{"compound": "Sn4Se3Te", "system": "ultrathin sheet, in the Ge4Se3Te lattice", "method": "PBEsol", "remark": "doubtful: the cells may differ in a second way, such as a distortion that only some of them made, so their differences needn't come from the stated change", "electron affinity (EA) [eV]": 3.4}
{"compound": "NiAgB2Cl8", "space_group": "P-3m1", "method": "PBEsol+SOC", "max. atomic spin moment ms [μ_B]": 0.893, "largest single-atom μ_orb (magnitude) [μ_B]": 0.246}
{"compound": "HfPd", "space_group": "P4/nmm", "system": "biaxially strained by +3% in the (110) plane", "method": "PET-OMat-S (machine-learned potential)", "average volume per atom [A^3/atom]": 19}
{"compound": "Ir2NbVO8", "space_group": "Pmmm", "method": "PBEsol", "average volume per atom [A^3/atom]": 11}
{"compound": "YGaO3", "space_group": "R3c", "method": "r2SCAN", "effective mass of electrons [mₑ]": 0.47}
{"compound": "Mg3NbAu4", "space_group": "P4/mmm", "method": "HSE06", "remark": "without LO-TO splitting", "highest Γ-point phonon frequency [1/cm]": 261}
{"compound": "copper metavanadate", "space_group": "P-1", "system": "biaxially strained by -2.4% in the (001) plane", "method": "rMS-RPBEl", "net magnetic moment μ [μB/atom]": 0.1}
{"compound": "wurtzite zinc selenide", "system": "-0.75% [1-100] uniaxial strain", "method": "HISS", "effective mass of electrons [mₑ]": 0.15, "measured": "unstrained ZnSe (F-43m): electron mass 0.13 m_e"}
{"compound": "Sr2NiF6", "space_group": "P-3m1", "method": "PBEsol", "remark": "doubtful", "effective mass of electrons [mₑ]": 4.19}
{"compound": "AgCu7", "space_group": "P-6m2", "method": "SevenNet-0 (machine-learned potential)", "elastic stiffness constant C44 [GPa]": 5.86, "ν_VRH": 0.417}
{"compound": "Li2Y2SiS6", "space_group": "Cc", "method": "SOGGA", "remark": "doubtful", "hole conductivity effective mass (directional harmonic mean) [mₑ]": 1.203}
{"compound": "tin dioxide", "space_group": "Pbca", "method": "PBEsol", "remark": "doubtful: two programs disagree under PBEsol", "calculated bandgap energy [eV]": 1.2, "measured": "SnO2 (tetragonal, P42/mnm): band gap 3.6 eV"}
{"compound": "Ga4Al3As7", "space_group": "R3", "system": "at 2 GPa", "method": "B3LYP", "remark": "doubtful: the result may owe much to the strain of another method's geometry", "calculated bandgap energy [eV]": 2.5}
{"compound": "Bi2RuAlO6", "space_group": "R-3m", "method": "AM05", "N(E) within ~0.2 eV of EF [states/eV per atom]": 0.339, "spin polarisation near the Fermi level [%]": -80.70, "max. atomic spin moment ms [μ_B]": 0.750}
{"compound": "C3H5N3O8", "space_group": "Cmc21", "system": "pressurized to 8 GPa", "method": "LDA", "hole conductivity effective mass (directional harmonic mean) [mₑ]": 3.774}
{"compound": "CrCo4Ga3", "space_group": "P4/mmm", "system": "pressurized to 16 GPa", "method": "PBEsol", "average volume per atom [A^3/atom]": 11}